Simulation summary

| compound | space group | case | functional | remark | result | experiment |
|---|---|---|---|---|---|---|
| RbNb(BO3)2 | R-3m | - | r²SCAN | - | shear modulus 41 GPa; Young's modulus 102 GPa | - |
| Co4F11 | P1 | - | r²SCAN+U | - | net magnetic moment 0.07 μB/atom | - |
| LiPO3 | Cc | - | r²SCAN | - | volume 13.8 Å³/atom | LiPO3 (P21/c): volume = 11.91 Å³/atom (diffraction) |
| Li2PtO3 | C2/m | - | PBE | - | calculated band gap 1.89 eV | band gap = 2.3 eV (UV-visible reflectance) |
| CdGaAlTe4 | I-4 | - | HSE06 | - | calculated band gap 2.07 eV | - |
| Tb2NiSb4 | P-4m2 | - | r²SCAN | 4f moments left out | net magnetic moment 0.00 μB/atom | - |
| CaBe2N2 | P-3m1 | - | r²SCAN | - | bulk modulus 165 GPa | - |
| Fe3Pt | P4/mmm | - | r²SCAN | - | density 11.51 g/cm³; energy above competing phases 32 meV/atom; cohesive energy 5.09 eV/atom; states at Fermi level 0.55 per eV per atom | - |
| Cs2LiVO4 | Cmc21 | - | PBE | - | density 4.06 g/cm³; cohesive energy 4.88 eV/atom | - |
| (Se3S3)(Cl2)3 | P1 | - | r²SCAN+D4 | - | volume 33.3 Å³/atom | - |
| K2S2O7 | C2/c | - | r²SCAN | - | net magnetic moment 0.00 μB/atom | - |
| Cs2AgScCl6 | Fm-3m | - | r²SCAN | - | net magnetic moment 0.00 μB/atom | - |
| ScVO4 | Cmcm | - | r²SCAN | - | shear modulus 50 GPa; Young's modulus 128 GPa | - |
| SrY2Te4 | P2/m | - | r²SCAN | - | electronic permittivity by r2SCAN 6.78 | - |
| WNi2Os3 | P21/m | - | PBE | - | density 17.95 g/cm³; energy above competing phases 17 meV/atom; cohesive energy 7.24 eV/atom; states at Fermi level 0.58 per eV per atom | - |
| Mn2CoGe2 | Pmma | double counting: fixed, kelvin: 600 | PBEsol+DMFT at 600 K with a fixed double counting, paramagnetic | - | paramagnet's gap by DMFT 0.0 eV; paramagnet's largest lasting local moment along one axis by DMFT 3.2 μB; largest instantaneous local moment along one axis by DMFT 3.43 μB | - |